Relaxed structures from a DFT study of Cd on Li's site in LiTaO3 (R3c)

They can include metastable forms and reference structures, such as a clean host or a free molecule. Learned potentials proposed many of the starting structures, and made any amorphous part.

A periodic cell (CdLi15O48Ta16, charge +1), relaxed in r2SCAN with forces of up to 0.25 eV/Å left:
80
Lattice="5.1374 -8.8982 0 -5.1374 -8.8982 0 -5.1374 -2.9661 -9.201" pbc="T T T"
Li -2.583 -16.301 -9.16
Li -5.137 -11.886 -9.159
Li -2.544 -7.408 -9.156
Ta -7.626 -10.342 -8.464
Ta -2.645 -10.331 -8.463
Ta -5.147 -6.024 -8.465
Ta -5.137 -14.83 -8.45
O -4.172 -19.497 -7.536
O -4.128 -16.158 -7.505
O -6.792 -15.037 -7.508
O -1.65 -15.041 -7.498
O -4.486 -13.289 -7.513
O -6.694 -11.703 -7.497
O -1.572 -11.659 -7.536
O -4.25 -10.563 -7.497
O -7.02 -8.827 -7.502
O -1.922 -8.839 -7.506
O -4.134 -7.296 -7.494
O -4.52 -4.427 -7.543
Li -2.558 -13.328 -6.892
Li 0.013 -8.913 -6.892
Li -2.591 -4.451 -6.897
Li -5.135 -8.897 -6.791
Ta -2.568 -16.308 -6.158
Ta -5.142 -11.871 -6.159
Ta 0.002 -11.87 -6.177
Ta -2.561 -7.423 -6.156
O -3.553 -17.65 -5.218
O -3.227 -14.775 -5.213
O -6.13 -13.206 -5.208
O -1.018 -13.181 -5.246
O -3.485 -12.049 -5.217
O -5.778 -10.335 -5.196
O -0.624 -10.32 -5.249
O -3.565 -8.738 -5.192
O -6.063 -7.618 -5.189
O -0.906 -7.608 -5.208
O -3.226 -5.889 -5.222
O -3.486 -3.191 -5.242
Li -0.015 -14.82 -4.586
Li -2.545 -10.371 -4.585
Li 0.003 -5.931 -4.568
Li -2.566 -1.503 -4.59
Ta -2.584 -13.352 -3.901
Ta -5.138 -8.899 -3.862
Ta 0 -8.886 -3.901
Ta -2.556 -4.458 -3.9
O -1.63 -9.126 -2.953
O -1.948 -2.916 -2.957
O -1.628 -18.002 -2.865
O -1.549 -14.64 -2.95
O -4.22 -13.538 -2.917
O 0.917 -13.53 -2.933
O -1.898 -11.816 -2.94
O -4.142 -10.203 -2.861
O 0.989 -10.236 -2.93
O -4.5 -7.38 -2.869
O 0.663 -7.367 -2.922
O -1.575 -5.781 -2.914
Li -2.534 -16.285 -2.259
Li 0 -11.861 -2.264
Li -2.559 -7.454 -2.262
Li -0.037 -2.953 -2.255
Ta 0.026 -14.742 -1.614
Ta -2.502 -10.451 -1.615
Ta 2.482 -10.41 -1.613
Ta 0 -5.938 -1.602
O -1.108 -16.01 -0.672
O -3.03 -8.828 -0.673
O -0.991 -1.851 -0.666
O -0.654 -13.261 -0.621
O -3.564 -11.684 -0.594
O 1.543 -11.734 -0.618
O -0.885 -10.594 -0.615
O 1.946 -8.862 -0.6
O -0.967 -7.252 -0.604
O -3.511 -6.143 -0.592
O 1.629 -6.109 -0.601
O -0.651 -4.429 -0.606
Cd -5.134 -8.898 -0.224

A periodic cell (CdLi37O114Ta38, charge +1), relaxed in r2SCAN:
190
Lattice="7.706 10.3812 4.6005 12.8434 -1.483 -4.6005 -5.1374 11.8642 -4.6005" pbc="T T T"
O 8.324 8.918 -7.536
O 6.13 10.58 -7.535
O 8.665 11.649 -7.536
Li 5.139 8.908 -6.879
Li 10.263 8.894 -6.881
Li 7.713 13.339 -6.879
Ta 10.293 5.927 -6.163
Ta 2.557 10.367 -6.163
Ta 7.707 10.38 -6.169
Ta 10.27 14.847 -6.163
O 12.196 3.061 -5.236
O 9.279 4.609 -5.211
O 6.787 5.728 -5.222
O 11.931 5.742 -5.212
O 4.494 7.461 -5.217
O 9.627 7.463 -5.228
O 1.577 9.043 -5.21
O 6.702 9.062 -5.229
O 11.844 9.06 -5.215
O -0.878 10.156 -5.235
O 4.219 10.179 -5.227
O 9.353 10.171 -5.231
O 1.922 11.908 -5.213
O 7.067 11.913 -5.231
O 12.198 11.913 -5.222
O 4.137 13.505 -5.22
O 9.275 13.504 -5.226
O 6.784 14.625 -5.217
O 11.92 14.63 -5.212
O 9.613 16.361 -5.212
O 11.804 17.929 -5.234
Li 10.277 2.977 -4.563
Li 2.573 7.406 -4.559
Li 7.705 7.417 -4.562
Li 12.85 7.422 -4.559
Li 0.011 11.856 -4.563
Li 5.142 11.863 -4.562
Li 10.274 11.86 -4.562
Li 7.698 16.313 -4.559
Li 12.833 16.308 -4.563
Ta 10.2 0.042 -3.867
Ta 7.713 4.453 -3.879
Ta 12.849 4.455 -3.866
Ta 0.002 8.889 -3.866
Ta 5.134 8.901 -3.876
Ta 10.273 8.893 -3.876
Ta 2.568 13.338 -3.879
Ta 7.71 13.348 -3.876
Ta -2.494 13.39 -3.867
Ta 12.835 13.351 -3.879
Ta 15.412 17.71 -3.867
Ta 10.266 17.798 -3.865
O 8.588 -0.183 -2.912
O 5.78 1.536 -2.926
O 10.916 1.541 -2.916
O 3.566 3.121 -2.915
O 8.707 3.129 -2.916
O 13.852 3.122 -2.922
O 11.199 4.245 -2.914
O 6.056 4.253 -2.926
O 3.215 5.981 -2.926
O 8.351 5.984 -2.92
O 13.493 5.987 -2.922
O 1.006 7.568 -2.919
O 6.144 7.583 -2.92
O 11.277 7.575 -2.921
O -1.654 8.69 -2.924
O 3.489 8.693 -2.923
O 8.626 8.693 -2.92
O 13.763 8.694 -2.925
O 0.645 10.425 -2.915
O 5.783 10.43 -2.921
O 10.911 10.429 -2.922
O 16.064 10.428 -2.917
O -1.556 12.023 -2.914
O 3.574 12.022 -2.918
O 8.709 12.023 -2.918
O 13.839 12.018 -2.925
O 0.924 13.141 -2.918
O 6.063 13.135 -2.922
O 11.192 13.14 -2.919
O 16.33 13.138 -2.926
O -1.885 14.901 -2.913
O 3.223 14.875 -2.927
O 8.351 14.878 -2.924
O 13.486 14.876 -2.919
O 16.414 16.428 -2.91
O 1.007 16.473 -2.924
O 6.14 16.472 -2.924
O 11.273 16.476 -2.913
O 3.488 17.598 -2.916
O 8.619 17.591 -2.921
O 13.758 17.583 -2.915
O 10.92 19.335 -2.924
Li 5.138 5.942 -2.269
Li 10.274 5.935 -2.268
Li 15.386 5.917 -2.265
Li 0.001 5.961 -2.266
Li 2.571 10.379 -2.268
Li 7.706 10.38 -2.264
Li 12.832 10.376 -2.269
Li 5.146 14.822 -2.269
Li 10.271 14.828 -2.268
Li 7.73 19.263 -2.265
Li 7.69 1.498 -2.248
Li 0.021 14.835 -2.248
Li 15.406 14.808 -2.248
Ta 5.157 2.982 -1.591
Ta 10.278 2.961 -1.576
Ta 0.026 3.057 -1.623
Ta 2.57 7.418 -1.574
Ta 7.706 7.414 -1.575
Ta 12.84 7.414 -1.574
Ta 17.889 7.39 -1.622
Ta -0.005 11.863 -1.575
Ta 5.138 11.864 -1.575
Ta 10.276 11.863 -1.575
Ta 15.389 11.871 -1.591
Ta 2.574 16.288 -1.591
Ta 7.709 16.31 -1.575
Ta 12.846 16.317 -1.576
Ta 5.204 20.695 -1.622
O 2.1 0.068 -0.674
O 19.443 10.683 -0.673
O 1.577 20.395 -0.673
O 4.17 1.666 -0.6
O 1.627 2.753 -0.603
O 6.795 2.761 -0.626
O 4.486 4.503 -0.631
O 9.621 4.499 -0.621
O 1.569 6.097 -0.616
O 6.702 6.09 -0.624
O 11.836 6.088 -0.627
O 4.218 7.206 -0.63
O 9.354 7.213 -0.616
O 14.487 7.208 -0.617
O 7.066 8.946 -0.61
O 12.203 8.949 -0.631
O 17.354 8.931 -0.604
O 1.924 8.954 -0.629
O 4.139 10.54 -0.615
O 9.272 10.543 -0.608
O 14.41 10.532 -0.63
O 1.655 11.666 -0.62
O 6.784 11.656 -0.609
O 11.927 11.657 -0.626
O 17.024 11.676 -0.602
O 4.493 13.399 -0.627
O 9.629 13.394 -0.616
O 14.763 13.403 -0.627
O 1.564 14.982 -0.625
O 6.701 14.992 -0.629
O 11.846 14.981 -0.618
O 4.225 16.112 -0.631
O 9.361 16.105 -0.628
O 1.928 17.804 -0.602
O 7.066 17.842 -0.618
O 4.14 19.462 -0.602
Li 7.699 4.448 0.033
Li 2.567 4.462 0.039
Li 5.137 8.889 0.014
Li 10.284 8.9 0.015
Li 15.403 8.888 0.039
Li 12.848 13.339 0.033
Li 2.574 13.354 0.033
Li 7.701 13.352 0.015
Li 5.151 17.792 0.039
Ta 5.128 5.92 0.713
Ta 10.261 5.903 0.706
Ta 2.55 10.406 0.706
Ta 7.706 10.381 0.721
Ta 12.857 10.379 0.713
Ta 5.131 14.843 0.713
Ta 10.306 14.833 0.706
O 5.756 7.467 1.648
O 11.205 10.151 1.649
O 3.484 5.728 1.682
O 10.945 7.448 1.663
O 3.545 9.044 1.665
O 8.703 9.073 1.721
O 13.848 9.053 1.683
O 6.074 10.173 1.719
O 8.341 11.901 1.718
O 6.156 13.528 1.65
O 8.627 14.654 1.663
O 5.786 16.366 1.681
Li 7.666 7.419 2.335
Li 10.291 11.827 2.332
Li 5.162 11.896 2.334
Cd 7.707 10.381 4.382

A periodic cell (CdLi15O48Ta16, charge +1), relaxed in HSE06 with forces of up to 0.13 eV/Å left:
80
Lattice="5.1374 -8.8982 0 -5.1374 -8.8982 0 -5.1374 -2.9661 -9.201" pbc="T T T"
Li -7.678 -16.31 -9.168
Li -2.581 -16.299 -9.171
Li -5.14 -11.888 -9.17
Ta -5.138 -14.831 -8.45
Ta -7.634 -10.343 -8.462
Ta -2.64 -10.339 -8.462
Ta -5.142 -6.018 -8.463
O -4.167 -19.509 -7.537
O -4.126 -16.142 -7.501
O -1.637 -15.052 -7.499
O -6.78 -15.047 -7.506
O -4.503 -13.292 -7.51
O -6.692 -11.686 -7.495
O -1.565 -11.648 -7.535
O -4.236 -10.574 -7.497
O -7.038 -8.833 -7.501
O -1.94 -8.845 -7.504
O -4.133 -7.278 -7.492
O -4.535 -4.424 -7.543
Li -5.127 -17.815 -6.904
Li -2.557 -13.33 -6.903
Li -2.591 -4.451 -6.908
Li -5.137 -8.899 -6.805
Ta -2.567 -16.311 -6.159
Ta -5.141 -11.87 -6.159
Ta 0.001 -11.869 -6.177
Ta -2.563 -7.423 -6.158
O -3.557 -17.633 -5.213
O -3.209 -14.78 -5.21
O -6.133 -13.188 -5.203
O -1.02 -13.163 -5.241
O -3.496 -12.061 -5.213
O -5.762 -10.338 -5.196
O -0.607 -10.325 -5.245
O -3.567 -8.722 -5.19
O -6.072 -7.628 -5.189
O -0.919 -7.619 -5.206
O -3.208 -5.891 -5.218
O -3.499 -3.201 -5.24
Li -0.015 -14.82 -4.597
Li -2.543 -10.373 -4.597
Li 0.004 -5.933 -4.579
Li -2.566 -1.506 -4.601
Ta -2.584 -13.355 -3.899
Ta -5.138 -8.9 -3.86
Ta -0.002 -8.885 -3.899
Ta -2.556 -4.458 -3.898
O -1.965 -2.918 -2.951
O -1.616 -18.013 -2.865
O -1.546 -14.625 -2.944
O -4.207 -13.549 -2.913
O 0.927 -13.543 -2.929
O -1.917 -11.818 -2.934
O -4.139 -10.187 -2.859
O 0.993 -10.22 -2.924
O -1.62 -9.137 -2.948
O -4.516 -7.383 -2.868
O 0.646 -7.371 -2.917
O -1.572 -5.764 -2.908
Li -2.531 -16.29 -2.267
Li -0.001 -11.864 -2.273
Li -2.563 -7.458 -2.27
Li -0.038 -2.951 -2.265
Ta 0.028 -14.749 -1.61
Ta -2.509 -10.448 -1.61
Ta 2.485 -10.405 -1.61
Ta 0.002 -5.938 -1.6
O -1.096 -16.02 -0.664
O -3.043 -8.829 -0.666
O -0.987 -1.839 -0.661
O -0.635 -13.269 -0.619
O -3.564 -11.669 -0.591
O 1.544 -11.714 -0.614
O -0.9 -10.604 -0.614
O 1.96 -8.867 -0.598
O -0.975 -7.234 -0.6
O -3.52 -6.151 -0.591
O 1.62 -6.126 -0.599
O -0.631 -4.428 -0.604
Cd -5.133 -8.898 -0.224

A periodic cell (CdLi15O48Ta16, net moment 1 μB), relaxed in HSE06 with forces of up to 0.14 eV/Å left:
80
Lattice="5.1374 -8.8982 0 -5.1374 -8.8982 0 -5.1374 -2.9661 -9.201" pbc="T T T"
Li -7.666 -16.325 -9.17
Li -2.58 -16.288 -9.186
Li -5.132 -11.899 -9.164
Ta -5.119 -14.853 -8.484
Ta -2.635 -10.364 -8.501
Ta -7.637 -10.34 -8.463
Ta -5.143 -6.009 -8.463
O -4.17 -19.498 -7.541
O -4.12 -16.16 -7.496
O -6.786 -15.043 -7.503
O -1.636 -15.05 -7.498
O -4.528 -13.312 -7.475
O -6.7 -11.682 -7.495
O -1.559 -11.661 -7.528
O -4.245 -10.573 -7.493
O -1.976 -8.86 -7.468
O -7.028 -8.835 -7.493
O -4.143 -7.275 -7.49
O -4.523 -4.424 -7.544
Li -5.15 -17.818 -6.943
Li -2.576 -13.337 -6.927
Li -2.582 -4.453 -6.915
Li -5.117 -8.901 -6.814
Ta -2.569 -16.318 -6.156
Ta -5.117 -11.862 -6.189
Ta -0.003 -11.87 -6.184
Ta -2.535 -7.415 -6.193
O -3.542 -17.641 -5.201
O -3.207 -14.78 -5.21
O -6.129 -13.166 -5.178
O -1.009 -13.169 -5.238
O -3.478 -12.055 -5.211
O -5.769 -10.335 -5.18
O -0.611 -10.325 -5.245
O -3.563 -8.69 -5.157
O -6.074 -7.616 -5.184
O -0.901 -7.614 -5.208
O -3.22 -5.889 -5.213
O -3.498 -3.188 -5.248
Li -5.139 -14.82 -4.613
Li -0.002 -14.825 -4.604
Li -7.691 -10.423 -4.621
Li -2.549 -10.359 -4.615
Ta -2.587 -13.354 -3.898
Ta -5.125 -8.921 -3.892
Ta -0.003 -8.879 -3.9
Ta -2.546 -4.477 -3.939
O -1.556 -14.623 -2.939
O -4.207 -13.54 -2.915
O 0.918 -13.536 -2.935
O -1.902 -11.819 -2.93
O -4.127 -10.202 -2.862
O 0.976 -10.215 -2.918
O -1.621 -9.129 -2.946
O 0.651 -7.368 -2.92
O -1.567 -5.774 -2.909
O -2.002 -2.932 -2.921
O -1.626 -18.008 -2.85
O -4.543 -7.397 -2.825
Li -2.523 -16.294 -2.275
Li 0.013 -11.871 -2.278
Li -2.581 -7.465 -2.288
Li -0.061 -2.95 -2.286
Ta 0.054 -14.749 -1.639
Ta -2.509 -10.455 -1.607
Ta 2.51 -10.397 -1.647
Ta -0.003 -5.94 -1.603
O -3.038 -8.832 -0.664
O -0.972 -1.844 -0.66
O -1.098 -15.981 -0.623
O -0.638 -13.266 -0.606
O -3.553 -11.677 -0.589
O 1.551 -11.694 -0.577
O -0.9 -10.593 -0.611
O 1.944 -8.865 -0.584
O -0.97 -7.239 -0.597
O -3.497 -6.143 -0.592
O 1.615 -6.118 -0.604
O -0.631 -4.429 -0.607
Cd -5.142 -8.88 -0.258

A periodic cell (CdLi15O48Ta16, charge +1), relaxed in DD-RSH-CAM with forces of up to 0.16 eV/Å left:
80
Lattice="5.1374 -8.8982 0 -5.1374 -8.8982 0 -5.1374 -2.9661 -9.201" pbc="T T T"
Li -7.678 -16.311 -9.178
Li -2.581 -16.298 -9.181
Li -5.141 -11.889 -9.179
Ta -7.635 -10.346 -8.463
Ta -2.638 -10.337 -8.464
Ta -5.144 -6.016 -8.464
Ta -5.139 -14.831 -8.447
O -4.157 -19.523 -7.534
O -4.117 -16.125 -7.498
O -6.77 -15.063 -7.503
O -1.628 -15.069 -7.497
O -4.521 -13.293 -7.507
O -6.681 -11.669 -7.493
O -1.558 -11.632 -7.531
O -4.223 -10.591 -7.493
O -7.059 -8.836 -7.497
O -1.96 -8.844 -7.502
O -4.125 -7.258 -7.488
O -4.553 -4.427 -7.54
Li -5.128 -17.814 -6.914
Li -2.557 -13.332 -6.913
Li -2.591 -4.451 -6.918
Li -5.137 -8.9 -6.817
Ta -2.568 -16.31 -6.157
Ta -5.142 -11.872 -6.157
Ta 0.003 -11.869 -6.18
Ta -2.561 -7.422 -6.157
O -3.566 -17.617 -5.21
O -3.189 -14.78 -5.207
O -6.142 -13.17 -5.2
O -1.028 -13.146 -5.237
O -3.506 -12.077 -5.21
O -5.744 -10.339 -5.194
O -0.59 -10.326 -5.242
O -3.576 -8.706 -5.188
O -6.081 -7.643 -5.188
O -0.93 -7.635 -5.202
O -3.19 -5.892 -5.215
O -3.509 -3.216 -5.236
Li -0.016 -14.82 -4.608
Li -2.543 -10.372 -4.608
Li 0.004 -5.933 -4.593
Li -2.565 -1.507 -4.612
Ta -2.586 -13.357 -3.897
Ta -5.139 -8.899 -3.858
Ta 0 -8.883 -3.898
Ta -2.554 -4.459 -3.898
O -1.609 -18.026 -2.864
O -1.537 -14.609 -2.94
O -4.197 -13.567 -2.911
O 0.939 -13.56 -2.924
O -1.937 -11.819 -2.93
O -4.13 -10.173 -2.858
O 1.003 -10.202 -2.92
O -1.61 -9.153 -2.944
O -4.532 -7.383 -2.867
O 0.624 -7.371 -2.915
O -1.561 -5.746 -2.906
O -1.984 -2.919 -2.947
Li -2.53 -16.29 -2.275
Li -0.001 -11.864 -2.283
Li -2.564 -7.46 -2.279
Li -0.039 -2.95 -2.274
Ta 0.026 -14.753 -1.607
Ta -2.511 -10.447 -1.606
Ta 2.489 -10.404 -1.607
Ta 0.003 -5.938 -1.601
O -1.104 -16.002 -0.661
O -3.023 -8.832 -0.664
O -0.999 -1.854 -0.658
O -0.617 -13.27 -0.615
O -3.574 -11.654 -0.59
O 1.535 -11.697 -0.61
O -0.909 -10.619 -0.61
O 1.977 -8.866 -0.596
O -0.985 -7.218 -0.599
O -3.528 -6.166 -0.59
O 1.611 -6.143 -0.599
O -0.612 -4.427 -0.604
Cd -5.133 -8.898 -0.218

A periodic cell (CdLi15O48Ta16, net moment 1 μB), relaxed in DD-RSH-CAM with forces of up to 0.18 eV/Å left:
80
Lattice="5.1374 -8.8982 0 -5.1374 -8.8982 0 -5.1374 -2.9661 -9.201" pbc="T T T"
Li -2.564 -16.295 -9.195
Li -5.138 -11.882 -9.189
Li -2.549 -7.432 -9.185
Ta -7.631 -10.351 -8.465
Ta -2.654 -10.331 -8.476
Ta -5.134 -6.029 -8.483
Ta -5.14 -14.833 -8.445
O -4.526 -4.464 -7.571
O -4.158 -19.523 -7.543
O -4.121 -16.127 -7.497
O -6.772 -15.052 -7.505
O -1.625 -15.075 -7.504
O -4.516 -13.292 -7.512
O -6.686 -11.676 -7.49
O -1.607 -11.605 -7.518
O -4.248 -10.584 -7.501
O -7.06 -8.842 -7.496
O -1.955 -8.835 -7.51
O -4.124 -7.284 -7.488
Li -2.547 -13.331 -6.918
Li -0.004 -8.935 -6.886
Li -2.613 -4.44 -6.893
Li -5.136 -8.9 -6.825
Ta -2.566 -16.303 -6.156
Ta -5.133 -11.872 -6.157
Ta -0.006 -11.911 -6.22
Ta -2.567 -7.418 -6.161
O -3.548 -17.6 -5.203
O -3.194 -14.775 -5.213
O -6.108 -13.178 -5.199
O -1.032 -13.181 -5.243
O -3.494 -12.065 -5.217
O -5.747 -10.34 -5.191
O -0.549 -10.288 -5.194
O -3.571 -8.714 -5.184
O -6.073 -7.642 -5.192
O -0.931 -7.614 -5.209
O -3.197 -5.899 -5.216
O -3.446 -3.216 -5.191
Li -0.012 -14.814 -4.612
Li -2.494 -10.372 -4.638
Li -0.003 -5.94 -4.57
Li -2.588 -1.516 -4.607
Ta -2.575 -13.353 -3.904
Ta -5.137 -8.902 -3.857
Ta -0.032 -8.908 -3.927
Ta -2.572 -4.405 -3.934
O -1.603 -18.015 -2.862
O -1.536 -14.609 -2.939
O -4.186 -13.556 -2.922
O 0.94 -13.561 -2.917
O -1.927 -11.816 -2.936
O -4.137 -10.178 -2.855
O 1.004 -10.189 -2.898
O -1.627 -9.139 -2.925
O -4.528 -7.384 -2.868
O 0.638 -7.362 -2.922
O -1.552 -5.749 -2.921
O -1.956 -2.913 -2.917
Li -2.554 -16.282 -2.267
Li 0.008 -11.858 -2.294
Li -2.556 -7.44 -2.283
Li -0.04 -2.963 -2.257
Ta 0.033 -14.752 -1.611
Ta -2.513 -10.442 -1.612
Ta 2.49 -10.406 -1.613
Ta -0.017 -5.954 -1.647
O -1.102 -15.995 -0.665
O -3.039 -8.841 -0.656
O -0.996 -1.849 -0.653
O -0.617 -13.27 -0.615
O -3.566 -11.674 -0.613
O 1.533 -11.697 -0.604
O -0.914 -10.618 -0.608
O 1.979 -8.864 -0.596
O -0.998 -7.227 -0.603
O -3.525 -6.166 -0.59
O 1.603 -6.141 -0.617
O -0.609 -4.434 -0.624
Cd -5.152 -8.896 -0.191
